DFT results

Crystal & Method & Result & measured \\
\hline
CaMgSi$_{2}$O$_{6}$ diopside & BEEF-vdW & average volume per atom 11.4 Å3/atom & volume 10.98 Å³/atom (diffraction) \\
schafarzikite (FeSb$_{2}$O$_{4}$) & LDA & total magnetic moment per atom 0.09 μ_B/atom & - \\